Simulation summary

| Formula | Symmetry | System | Functional | Remark | Result | measured |
|---|---|---|---|---|---|---|
| ordered Hf2Al0.5Ga0.5 | P4/nbm, No. 125 | - | LDA (VWN) | - | mean density of states in a window of roughly ±0.4 eV centred on EF 0.992 states/eV per atom | - |
| Mo2S3Se | Pmn21 | - | PET-MAD-S 1.6+D3(BJ) (machine-learned potential) | - | cell volume per atom 18.6 Å^3/atom | - |
| ordered Sn0.25Ge0.25Si0.5O2 | Imm2, No. 44 | - | DFT (LDA) | - | computed energy band gap 2.58 eV | - |
| CuGaF4 | R-3m | on the lattice of CuInF4 | DFT-PBEsol | doubtful | mean density of states in a window of roughly ±0.2 eV centred on EF 0.309 states/eV per atom | - |
| TaNbMo2 | P2/m | +2.4% uniaxial strain along [100] | DFT-PBE | - | mean density of states in a window of roughly ±0.2 eV centred on EF 0.637 states/eV per atom; average electron speed at the Fermi level 6.241 10⁵ m/s | - |
| Ba2RuNbO6 | P4/mmm, No. 123 | - | DFT-PBEsol | - | net magnetic moment μ 0.11 μB/atom | - |
| Li2TaSbN4 | C2/m, No. 12 | - | DFT (LDA) | - | Sb-site bond length averaged over the 6 nearest neighbours 2.122 Å | - |
| B2 RuTi | Pm-3m, No. 221 | - | DFT-PBE | without LO-TO splitting | top zone-centre optical mode 218 cm-1 | - |
| TiNbCo4 | F-43m | - | SevenNet-l3i5 (machine-learned potential) | - | lowest optical phonon frequency at Γ (imaginary shown as negative) 58.48 cm-1 | - |
| PtGe3Se3Te | P4/mmm, No. 123 | - | DFT-PBEsol | - | cell volume per atom 20.9 Å^3/atom | - |
| BAlAsBi | P3m1, No. 156 | - | PBE0 | - | computed energy band gap 1.17 eV | - |
| ordered GeSe0.5Te0.5 | - | two-dimensional structure, +1% in-plane uniaxial strain perpendicular to the shortest lattice vector | r²SCAN+rVV10 | - | CBM depth below vacuum 3.63 eV | - |
| ordered W0.25Mo0.75S2 | Pmm2, No. 25 | +2.4% biaxial strain in (001), no Poisson relaxation | PBE+D3(BJ) | - | mean nearest-neighbour (NN) spacing 2.401 Å; d_min(Mo–first shell) 2.399 Å; longest Mo bond length in the first coordination shell 2.417 Å | - |
| Mg5Zn2O7 | R-3m, No. 166 | uniaxial ε_[11-20] = +4.5%, ε⊥ = 0 | rigid-ion Morse (force field) | - | total energy per atom referenced to zero strain 16.79 meV/atom; longitudinal stress in uniaxial tension (+) or compression (−) 12.04 GPa | - |
| SnGePb14 | P-4m2 | - | DFT (LDA) | doubtful | mean density of states in a window of roughly ±0.4 eV centred on EF 0.227 states/eV per atom | - |
| YGaAl2N4 | P-42m, No. 111 | - | TPSS | - | directional harmonic mean hole mass ⟨1/mh*⟩⁻¹ 1.520 mₑ | - |
| Mg2GeO2S2 | Cm | -1.2% biaxial strain in the (001) plane | DFT-PBEsol | - | cell volume per atom 14.8 Å^3/atom | - |
| ordered TaWGe1.5Si2.5 | Pm, No. 6 | +3.6% axial strain in the [001] direction | DFT-r2SCAN | - | mean density of states in a window of roughly ±0.4 eV centred on EF 0.253 states/eV per atom; total energy per atom referenced to zero strain 22.31 meV/atom; longitudinal stress in uniaxial tension (+) or compression (−) 13.12 GPa | - |
| Ag6AlBi | Pmm2, No. 25 | +0.75% axial strain in the [010] direction | DFT-PBE | - | lattice constant a 4.702 Å; lattice parameter b 6.577 Å; c 4.994 Å; ρ 9.496 g cm⁻³; mean nearest-neighbour (NN) spacing 2.880 Å; d_min(Al–first shell) 2.864 Å | - |
| wurtzite InP | P63mc, No. 186 | - | WC | - | Voigt–Reuss–Hill shear modulus 31.47 GPa; modulus of elasticity (Hill average) 81.32 GPa; C11 110.7 GPa; C12 47.58 GPa; C13 35.63 GPa | InP (F-43m): Young's modulus = 95 GPa (polycrystal); InP (zincblende, F-43m): shear modulus = 36.5 GPa (isotropic polycrystal average) |
| MoTe2 | - | two-dimensional structure | DFT-r2SCAN | - | mean 2D Young's modulus 81.91 N/m | - |
| Li2TiF6 | P42/mnm | -0.5% uniaxial strain along [100] | DFT-PBE | - | c 9.065 Å; ρ 2.900 g cm⁻³; mean nearest-neighbour (NN) spacing 1.925 Å; d_min(Li–first shell) 2.047 Å; longest Li bond length in the first coordination shell 2.120 Å; average Poisson strain 0.147 % | unstrained Li2TiF6 (P42/mnm): a = 4.63, c = 8.935 Å (diffraction) |
| SbB5N6 | P-6m2, No. 187 | - | rVV10 | - | ρ 2.937 g cm⁻³; mean nearest-neighbour (NN) spacing 1.645 Å; lattice constant a 2.848 Å; c 20.91 Å; Sb-site bond length averaged over the 3 nearest neighbours 1.645 Å | - |
| ordered Hf0.5Zr0.5GeO4 | Pmmm, No. 47 | - | DFT-r2SCAN | - | cell volume per atom 11.2 Å^3/atom | - |